First-principles data

DFT (r2SCAN) run on quaternary Heusler MnFeCoGa (F-43m), superlattice, 1/1 stacking finished: magnetic moment per atom = 1.65 μ_B/atom [expt.: MnFeCoGa (F-43m): saturation moment per atom 0.8 μB (5 K, SQUID magnetometry)]
AM05 run on Zr2Mn2GaGeC2 (P-6m2), superlattice, 1/1 stacking finished: magnetic moment per atom = 0.31 μ_B/atom
DFT (r2SCAN) run on PdPtNi6 intermetallic (P-3m1), superlattice, 2/2 stacking finished: magnetic moment per atom = 0.71 μ_B/atom
DFT (PBEsol) run on MnCu4ZnInGa (P4mm), superlattice, 2/2 stacking finished: magnetic moment per atom = 0.42 μ_B/atom
DFT (r2SCAN) run on Mn2Al4GaGe (P-3m1), 2 + 2 superlattice finished: magnetic moment per atom = 0.21 μ_B/atom
TM run on tantalum molybdenum manganese germanide TaMoMnGe (F-43m) finished: magnetic moment per atom = 0.49 μ_B/atom
DFT (r2SCAN) run on LuHfMnNi2 intermetallic (Pmmm), superlattice, 1/1 stacking finished: magnetic moment per atom = 0.73 μ_B/atom
DFT (PBEsol) run on Mn2Co2Pt2AlGa (P-4m2), 1 + 1 superlattice finished: magnetic moment per atom = 1.25 μ_B/atom
DFT-LDA run on MnSeTe, sheet finished: magnetic moment per atom = 0.93 μ_B/atom
hybrid DFT (HSE06) run on Ru3Co2Ni intermetallic (P3m1) finished: magnetic moment per atom = 0.85 μ_B/atom
MS2 run on Ti2AgAu intermetallic (Pmm2), superlattice, 1/1 stacking finished: magnetic moment per atom = 0.60 μ_B/atom
optB88-vdW run on gold nickel rhodium oxide Au2NiRhO4 (R-3m), superlattice, 1/1 stacking finished: magnetic moment per atom = 0.12 μ_B/atom
OFR2 run on BaSrFeRuO6 (F-43m), superlattice, 1/1 stacking (remark: not the ground state) finished: magnetic moment per atom = 0.47 μ_B/atom
DFT (PBEsol) run on AgNi intermetallic (Cmmm) finished: magnetic moment per atom = 0.18 μ_B/atom
DFT (PBEsol) run on A-type Nd2O3 finished: magnetic moment per atom = 1.20 μ_B/atom
MS0 run on Ir3Ni2 intermetallic (R-3m) (remark: doubtful) finished: magnetic moment per atom = 0.29 μ_B/atom
HSEsol run on CrHfCN (I-4m2), 1 + 1 superlattice finished: magnetic moment per atom = 0.68 μ_B/atom
DFT (r2SCAN) run on HfZrFe7 (Cm), 1 + 1 superlattice finished: magnetic moment per atom = 1.67 μ_B/atom
LDA+SOC run on U2SbAsSe2 (P2_1/m), superlattice, 2/2 stacking finished: magnetic moment per atom = 0.53 μ_B/atom
DFT (r2SCAN) run on Sr2MnZnO2Se2 (P3m1) finished: magnetic moment per atom = 0.62 μ_B/atom
DFT-LDA run on Mn4Al2InGa (P4/mmm), 1 + 1 superlattice finished: magnetic moment per atom = 1.25 μ_B/atom
SOGGA11 run on cobalt aluminum germanide CoAlGe (P4/nmm) finished: magnetic moment per atom = 0.14 μ_B/atom
PBEsol+U run on ErPS4 (I4_1/amd) finished: magnetic moment per atom = 0.50 μ_B/atom
r2SCAN+SOC run on MnCuCo4Sn2 intermetallic (P4/mmm), superlattice, 1/1 stacking finished: magnetic moment per atom = 0.96 μ_B/atom
DFT (r2SCAN) run on MnCoGe (P63/mmc) finished: magnetic moment per atom = 1.45 μ_B/atom [expt.: saturation moment per atom 0.9 μB (Ni2In type)]
DFT (PBEsol) run on Cr2Fe4CoRu intermetallic (P-4m2), superlattice, 1/1 stacking (remark: doubtful: the cells may be in different spin or electronic states, so their differences needn't come from the stated change) finished: magnetic moment per atom = 0.18 μ_B/atom
DFT-LDA run on Ti4Fe2IrRh intermetallic (P4/mmm), superlattice, 1/1 stacking finished: magnetic moment per atom = 0.15 μ_B/atom
WC run on manganese iron tungsten phosphide MnFeW2P4 (P-6m2), superlattice, 2/2 stacking finished: magnetic moment per atom = 0.22 μ_B/atom
hybrid DFT (HSE06) run on magnesium manganese selenide MgMnSe2 (P4/mmm), superlattice, 1/1 stacking (remark: not the ground state) finished: magnetic moment per atom = 1.25 μ_B/atom
DFT (r2SCAN) run on NbCu2 intermetallic (Fd-3m) (remark: doubtful: a missing or small moment may come from starting with too little spin, or none) finished: magnetic moment per atom = 0.00 μ_B/atom
mBEEF run on chromium iron nitride Cr3Fe3N2 (P321), superlattice, 1/1 stacking finished: magnetic moment per atom = 1.14 μ_B/atom
DFT (PBEsol) run on GdNiGe (P63/mmc) finished: magnetic moment per atom = 2.36 μ_B/atom